Calculated properties

- an isolated pair of neutral Sr and Ba atoms, lowest electronic state found, relative to the separate atoms: scalar-relativistic LDA (remark: not checked against measurements) interaction energy (0.8 Å apart) 616.5 eV, interaction energy (0.9 Å apart) 398.7 eV, interaction energy (1 Å apart) 269.6 eV, interaction energy (1.1 Å apart) 186.7 eV, interaction energy (1.2 Å apart) 130.4 eV, interaction energy (1.3 Å apart) 92.59 eV
- BP (boron phosphide) (F-43m), Bi on P's site at the coherent twin boundary on (111), rotational twin, charge state 0: r2SCAN (VASP) (remark: not checked against measurements) segregation energy (on the site nearest the fault plane, negative if bound) -0.174 eV, change in the fault energy per 1% of sites (of the P sites, estimated for a dilute random solution) -0.7 mJ/m²
- (111)-oriented silicon in which every top surface atom carries one H atom, etch step (*Si)3Si• + HCl(g) → (*Si)3SiCl + H(g) (the dangling bond taking Cl from HCl), simulation box with 1.15 nm² in-plane area: rev-vdW-DF2//r2SCAN+rVV10 (remark: r2SCAN+rVV10 missed its lab check on barriers; semilocal DFT tends to lower or remove radicals' barriers) activation barrier (from the adsorbed state) 0.69 eV, transition-state energy (relative to the separated reactants) 0.46 eV, reverse barrier (from the adsorbed products) 0.12 eV
- aqueous cleavage of the Si-Si bond of SiH2(OH)-SiH2CH3 (a cluster model of carbon-doped silicon) by F⁻, extra explicit waters: 3, etchant: 1 M, mechanism: associative: PBE0-D3(BJ)/SMD//B3LYP-D4 (remark: this method missed its lab check; no saddle was found, so a constrained structure stands in for it) Gibbs energy of the first transition state relative to the separated reactants (Si-F forms, 25 °C) 49.7 kJ/mol
- Ru (Fm-3m), Ru vacancy at the intrinsic stacking fault on (111), relative to its site in the bulk: PBEsol on rescaled r2SCAN geometries (VASP) (remark: not checked against measurements) site energy (1.1 Å from the fault's middle, in hexagonal stacking) 0.044 eV, site energy (3.2 Å from the fault's middle, in cubic stacking) -0.045 eV, site energy (5.4 Å from the fault's middle, in cubic stacking) -0.088 eV
- gas-phase ligand exchange between SiH3N(CH3)2 and SiH2Cl2 to form SiH3Cl and SiH2ClN(CH3)2: ωB97M-V//ωB97X-D3(BJ) Eckart tunneling factor at the highest transition state (100 °C) 1, Eckart tunneling factor at the highest transition state (200 °C) 1, Eckart tunneling factor at the highest transition state (300 °C) 1, Eckart tunneling factor at the highest transition state (400 °C) 1
- the reaction CH3NC* → CH2NC* + H* on Sc/Si-terminated ScSi(010) (axes c < a < b): harmonic transition-state theory on optB88-vdW//rev-vdW-DF2 (remark: the same calculation in rev-vdW-DF2 missed its lab check on barriers) log10 of the forward rate constant in s⁻¹ (200 °C) 3.6, log10 of the forward rate constant in s⁻¹ (300 °C) 5.2, log10 of the forward rate constant in s⁻¹ (400 °C) 6.3, log10 of the backward rate constant in s⁻¹ (300 °C, per site at unit coverages) 7.0
- an isolated pair of neutral Si and Y atoms, lowest electronic state found, spin-unrestricted: scalar-relativistic r2SCAN expectation value of S² (1.8 Å apart) 0.76, expectation value of S² (2 Å apart) 0.77, expectation value of S² (2.2 Å apart) 0.78
- NdScO3 (Pnma): HSE06 on r2SCAN+rVV10 geometries (remark: 4f levels left out) calculated band gap 6.2 eV; vs observed: NdScO3 (Pnma): band gap = 5.52 eV (film, ellipsometry)
- self-trapped holes (a peroxide at charge +2) in amorphous Ga-Zn oxide (Ga:Zn = 1:5), on atoms within a few Å of an O site at the top of the valence band, originally bonded to Zn at 1.91 Å, Zn at 1.92 Å, Zn at 2.06 Å, Zn at 2.08 Å: HSE06 hybrid DFT (remark: a learned potential made the glass; not checked against measurements, and a related check on crystals missed; a single hole may be bound too weakly; one site in one model; a lower form of another sort isn't counted) transition level below conduction band (+2/+1) 1.86 eV, transition level below conduction band (+1/0) 2.39 eV, transition level above valence band (+2/+1) 0.66 eV, transition level above valence band (+1/0) 0.13 eV
- interstitial H in amorphous In-Ga oxide (In:Ga = 3:1): HISS (remark: a learned potential made the glass; not checked against measurements; in r2SCAN it would probably ionise first at some sites) standard deviation over sites of the lowest single-hop barrier (charge -1, H moves among the metals) 0.41 eV
- gas-phase ion-pair formation e⁻ + Si(SiMe3)Cl3 → SiCl3⁻ + SiMe3⁺ + e⁻: r2SCAN-D4//ωB97X-D3(BJ) (remark: not checked against measurements) thermochemical threshold energy at 0 K 6.90 eV